r²SCAN predicts that YBe2Al3 (space group P6/mmm) has a formation energy from the elements of -0.18 eV/atom.

GGA-PBE gives PdAl2 (space group Fm-3m) a formation energy from the elements of -0.61 eV/atom.

HSE06+D3 predicts that NaZrCl4 (space group P-1) has a calculated band gap of 1.44 eV.

r²SCAN gives NaAlF4 (space group P21/c) a V/N of 11.4 Å³/atom. As measured, NaAlF4 (Cmcm) has a volume of 11.84 Å³/atom (diffraction).

r²SCAN predicts that Ba2ScPaO6 (space group I4/m) has an ε(0) of 25.2.

r2SCAN+rVV10 predicts that CsKAsP2 (space group Fmmm) has a formation energy from the elements of -0.56 eV/atom.

vdW-DF3-opt2 gives Cd2AuNbF6 (space group P-31m) a crystallographic density Dx of 6.69 g/cc, an energy above the convex hull of competing phases of 79 meV per atom and a total density of states (TDOS) at EF of 0.08 per eV per atom.

the Bethe-Salpeter equation (on r2SCAN's bands) gives CsRbSnO2 (space group P21/m) a S1 exciton binding energy (BSE) of 0.500 eV, an energy separation from S1 to the first bright excitonic state of 0.000 meV, an energy of the first non-dark singlet exciton relative to the lowest singlet of 0.000 meV and an E(S1) − E(T1) of 259.0 meV.

r²SCAN predicts that LaNiGe (space group P-6m2) has a magnetic moment of 0.00 μ_B/atom.

r²SCAN gives PdGe (space group Pm-3m) a V/N of 15.5 Å³/atom. Experiment gives PdGe (Pnma) a volume of 15.75 Å³/atom (diffraction).

r²SCAN gives alarsite (AlAsO4) a formation energy from the elements of -2.17 eV/atom. When it is measured, the formation enthalpy is -1431.1 kJ/mol, or -2.4721 eV/atom (298.15 K).

anisotropic Eliashberg theory in r2SCAN predicts that Rh3H8 (space group I4/mmm) has an anisotropic Migdal–Eliashberg critical temperature Tc calculated with r²SCAN of 0.1 K.